First-principles data

* Al2Te2Se (space group Imm2, No. 44): DFT-HSE06 HSE06 bulk modulus 24 GPa, shear modulus calculated with the HSE06 hybrid functional 16 GPa, E (HSE06) 40 GPa
* Fe6Ga (space group C2/m, No. 12), double counting: fixed, bands: pbesol, kelvin: 600: PBEsol+DMFT at 600 K with a fixed double counting magnetic-ion character at the poorer band edge in DMFT, set to 0 if gapless or if a wide band determines the gap 0.00 %, average long-lived magnetic moment of the Fe atoms from DMFT 1.82 μB
* TiFe14Al (space group Cmmm, No. 65): DFT-r2SCAN rigidity modulus 76 GPa, Young's modulus E 197 GPa
* Co2Sn (space group Cmcm, No. 63): DFT-r2SCAN (remark: the magnetic order is undecided) net magnetization 0.90 Bohr magnetons per atom [experiment: Co2Sn (P63/mmc): saturation moment per atom 0.2667 μB (polycrystal, 10 K, magnetometry)]
* arsenopyrite (FeAsS): DFT-HSE06 calculated E_gap 1.28 eV [experiment: band gap 0.78 eV]
* Sc2OsAu (space group Fm-3m), (331) surface: DFT-r2SCAN work function 3.73 eV
* Fe5Al3 (space group P4/mbm): DFT-r2SCAN maximum magnetic moment on an individual atom 2.74 μB, spontaneous magnetization 0.00 T, absolute DOS spin polarization at EF 0.00 %, ferromagnetic stabilization energy relative to the lowest competing magnetic order -31 meV per magnetic atom
* Al2SnO5 (space group Cmcm): DFT-r2SCAN optical dielectric constant calculated with r2SCAN 3.25